First-principles data

With r²SCAN+rVV10, we obtain for GeBrCl4 [P-3] a volume of 36 Å³/atom.
Calculations on Fe3GaH [Pm-3m, no. 221] with PBE yield a volume of 10 Å³/atom.
With r2SCAN, we obtain for AuGeTe2 [R-3m, no. 166] a volume of 25 Å³/atom.
Calculations on Ni2PtIn5 [R-3m, no. 166] with r2SCAN yield a volume of 19 Å³/atom.
Calculations on Mg3Hg4Pb [P4/mmm] with PBEsol yield a volume of 22 Å³/atom.
Calculations on Ca2Mg2Cd [I4/mmm, no. 139] with PBEsol yield a volume of 27 Å³/atom.
With r²SCAN+rVV10, we obtain for Hg2W2TeSe3 [P3m1] a volume of 23 Å³/atom.
With r2SCAN, we obtain for NaPdTl2 [Fm-3m, no. 225] a volume of 21 Å³/atom.
Calculations on RbSc5Te8 [C2/m, no. 12] with r²SCAN+rVV10 yield a volume of 31 Å³/atom.
Calculations on CaZn2 [P6/mmm, no. 191] with r2SCAN yield a volume of 22 Å³/atom.
Calculations on W2ReSi2 [I4/mmm, no. 139] with r2SCAN yield a volume of 14 Å³/atom.
With PBEsol, we obtain for K4SrHg4C24 [P6/mmm, no. 191] a volume of 16 Å³/atom.
Calculations on Tm2Cd6Zn [P-1, no. 2] with r2SCAN yield a volume of 21 Å³/atom.
Calculations on LaThN2I [I4mm, no. 107] with r²SCAN+rVV10 yield a volume of 24 Å³/atom.
With r²SCAN+rVV10, we obtain for La5ThIn2 [P4/mmm, no. 123] a volume of 32 Å³/atom.
Measurements on Sr3V2O8 (R-3m) find a volume of 14.10 Å³/atom (diffraction). With r2SCAN, we obtain for Sr3V2O8 [R-3m, no. 166] a volume of 14 Å³/atom.
Calculations on ordered Cs0.5Li0.5N3 [I-42d, no. 122] with r2SCAN yield a volume of 19 Å³/atom.
With r2SCAN, we obtain for SrBi [P6_3/mmc, no. 194] a volume of 40 Å³/atom.
Calculations on ThNbGe [P4/nmm, no. 129] with r2SCAN yield a volume of 23 Å³/atom.
With r2SCAN, we obtain for CsAu3 [P6/mmm] a volume of 33 Å³/atom.
With r2SCAN, we obtain for Mg2RhIn2 [I4/mmm, no. 139] a volume of 20 Å³/atom.
With PBEsol, we obtain for Na3CaHg2 [P6/mmm, no. 191] a volume of 27 Å³/atom.
Calculations on BaSb2O4 [C2/m, no. 12] with r2SCAN yield a volume of 22 Å³/atom.
Experimentally, PbF2 (Pnma) has a volume of 15.91 Å³/atom (diffraction). Calculations on alpha-PbF2 with r²SCAN+rVV10 yield a volume of 16 Å³/atom.
Calculations on Hg5Re2O10 [P2_1/c, no. 14] with r²SCAN+rVV10 yield a volume of 17 Å³/atom.
With r²SCAN+D4, we obtain for PtBr2 [P2_1/c, no. 14] a volume of 26 Å³/atom.
Measurements on NbON (P21/c) find a volume of 10.65 Å³/atom (diffraction). Calculations on NbON [C2/m, no. 12] with r2SCAN yield a volume of 14 Å³/atom.
Experiment gives InGaO3 (P63/mmc) a volume of 11.42 Å³/atom (diffraction). Calculations on hexagonal InGaO3 [P63/mmc] with r2SCAN yield a volume of 12 Å³/atom.
With r2SCAN, we obtain for AgPbSeI [P3m1, no. 156] a volume of 32 Å³/atom.
With r2SCAN, we obtain for LaBeSiH [P4/nmm, no. 129] a volume of 16 Å³/atom.
With r2SCAN, we obtain for Ta3Al [Pm-3n, no. 223] a volume of 17 Å³/atom.
With PBEsol, we obtain for CaAlSiH [P4/nmm, no. 129] a volume of 16 Å³/atom.